Computed values

## ordered Sc0.5In0.5N (space group P3m1, no. 156)
LDA+SOC results
remark: doubtful
hole mass (harmonic mean over directions): 0.649 m_e

## Ga5As4Sb (space group Cm), +3% uniaxial strain along [010]
HSE06@PBE results
remark: doubtful: a single step from semilocal orbitals may not be sound here
calculated smallest direct gap: 0.670 eV

## bismuth(I) iodide (space group P63/mmc, no. 194)
vdW-DF-cx results
remark: doubtful: it includes the strain energy of another functional's geometry
energy relative to the C2/m (form 1) structure: 762.2 meV/atom

## Li4BaMgSi2 (space group Pmm2), -3.6% biaxial strain in the (100) plane, other dimensions held
PBEsol results
mean distance to the nearest neighbour: 2.656 Å
shortest distance from Mg to its first shell of neighbours: 2.875 Å
longest distance from Mg to its first shell of neighbours: 3.280 Å

## FeGa4MnO8 (space group F-43m, no. 216), [110] axis strained uniaxially by -1.2%
PBEsol results
remark: not the ground state
calculated band gap: 0.00 eV

## CdZnSSe (space group R3m)
MACE-MPA-0 (machine-learned potential) results
energy of formation: -0.69 eV/atom

## As2Ga7P5 (space group R3m, no. 160), biaxial ε∥ = +3%, (10-10) plane
PBE results
lattice constant c: 69.59 Å
density: 4.159 g/cm³
mean distance to the nearest neighbour: 2.420 Å
shortest distance from P to its first shell of neighbours: 2.410 Å
longest distance from P to its first shell of neighbours: 2.445 Å
strain normal to the (10-10) plane: -1.485 %

## B19 AuTi martensite
LAK results
net moment: 0.57 μB/atom

## lithium gallium disulfide (space group P3m1, no. 156)
LDA results
mean electron mass: 0.18 m_e

## HfS8Ti2Zr (space group Cmm2, no. 35)
revTPSS results
remark: doubtful: it includes the strain energy of another functional's geometry
energy of formation: -1.32 eV/atom

## CdCr2Te4 (space group Fd-3m)
r2SCAN results
density of states within about 0.4 eV of the Fermi level: 0.098 states/eV per atom
spin polarisation near the Fermi level: 69.25 %
largest spin moment on one atom: 3.092 μB

## R8 elemental silicon (space group R-3, no. 148), at 7.5 gigapascals
RPBE results
remark: without LO-TO splitting
top optical phonon: 523 cm-1
measured: Si (Fd-3m) at ambient pressure: highest zone-centre phonon = 521 cm⁻¹ (at room temperature, by Raman spectroscopy)

## YInN2 (space group R-3m)
PET-MAD-S 1.6 (machine-learned potential) results
lowest optical phonon at the zone centre (negative if imaginary): 118.2 cm⁻¹

## C4Si3Zr (space group P3m1, no. 156)
PET-MAD-S 1.6 (machine-learned potential) results
remark: without LO-TO splitting
top optical phonon: 925 cm-1

## C2NbSi (space group P3m1, no. 156), biaxial ε∥ = +2%, (0001) plane
r2SCAN results
density of states within about 0.2 eV of the Fermi level: 0.279 states/eV per atom
energy relative to the unstrained cell: 10.88 meV/atom
mean in-plane stress, positive in tension: 7.101 GPa

## SnGe4SeTe4 (space group Cm)
r2SCAN results
calculated band gap: 0.55 eV

## NiSbTi (space group F-43m, no. 216)
PBE results
elastic constant C44: 57.64 GPa
Poisson's ratio (Hill average): 0.301
longitudinal speed of sound in a polycrystal: 5.298 km/s
transverse speed of sound in a polycrystal: 2.826 km/s
elastic Debye temperature: 361.6 K

## ordered Ba0.2Sr0.8 (space group R-3m, no. 166)
PBEsol results
density of states within about 0.2 eV of the Fermi level: 1.304 states/eV per atom

## TiTa2Si6 (space group C222), +1.6% uniaxial strain along [100]
PBEsol results
lattice constant a: 4.804 Å
lattice constant b: 8.199 Å
lattice constant c: 6.543 Å
density: 7.452 g/cm³
mean distance to the nearest neighbour: 2.557 Å
shortest distance from Ta to its first shell of neighbours: 2.603 Å

## WMoO6 (space group P4/mmm), at 2.5 GPa
r2SCAN results
lattice constant a: 3.788 Å
lattice constant c: 7.576 Å
density: 5.739 g/cm³
mean distance to the nearest neighbour: 1.892 Å
shortest distance from W to its first shell of neighbours: 1.894 Å
longest distance from W to its first shell of neighbours: 1.899 Å

## Hf2SnGeO8 (space group P2/m)
PBEsol results
hole mass (harmonic mean over directions): 1.735 m_e
shear modulus (Hill average): 103.8 GPa
Young's modulus (Hill average): 268.5 GPa
Poisson's ratio (Hill average): 0.293
longitudinal speed of sound in a polycrystal: 6.638 km/s

## ClCu6HS2 (space group C2, no. 5)
PBEsol results
calculated smallest direct gap: 0.824 eV

## alpha-GaAsO4 (space group P3121)
r2SCAN results
remark: doubtful: it includes the strain energy of another functional's geometry
energy of formation: -1.65 eV/atom
measured: formation enthalpy = -240.6 kcal/mol, or -1.739 eV/atom (298 K)

## HfO6Sr2Zr (space group P4/mmm, no. 123)
PBEsol results
volume: 14.0 Å³/atom

## ordered In0.5Ga0.5S, sheet, biaxial in-plane strain ε = +2%
PBE results
remark: doubtful
ionization energy: 6.16 eV

## tungsten digermanide (space group I4/mmm, no. 139), +1.5% shear deformation between [100] and [001]
PBE results
density of states within about 0.2 eV of the Fermi level: 0.275 states/eV per atom
mean Fermi velocity: 4.657 10⁵ m/s
energy relative to the unstrained cell: 1.460 meV/atom
shear stress: 2.053 GPa

## AlB3N3P (space group Cm, no. 8)
PBE results
calculated band gap: 0.54 eV

## Al4BN6Y (space group P3m1, no. 156)
PET-OMat-S (machine-learned potential) results
lowest optical phonon at the zone centre (negative if imaginary): 18.17 cm⁻¹

## Co4NiSi10 (space group Immm)
GFN1-xTB (tight binding) results
bulk modulus: 152 GPa

## WSSe, sheet
LDA results
remark: doubtful
electron affinity: 3.52 eV

## titanium orthosilicate (space group Cmmm, no. 65), at the lattice parameters of SnSiO4
PBEsol results
calculated band gap: 0.98 eV

## AlGa5Sb6 (space group R3, no. 146)
r2SCAN results
remark: doubtful: it includes the strain energy of another functional's geometry
energy of formation: -0.22 eV/atom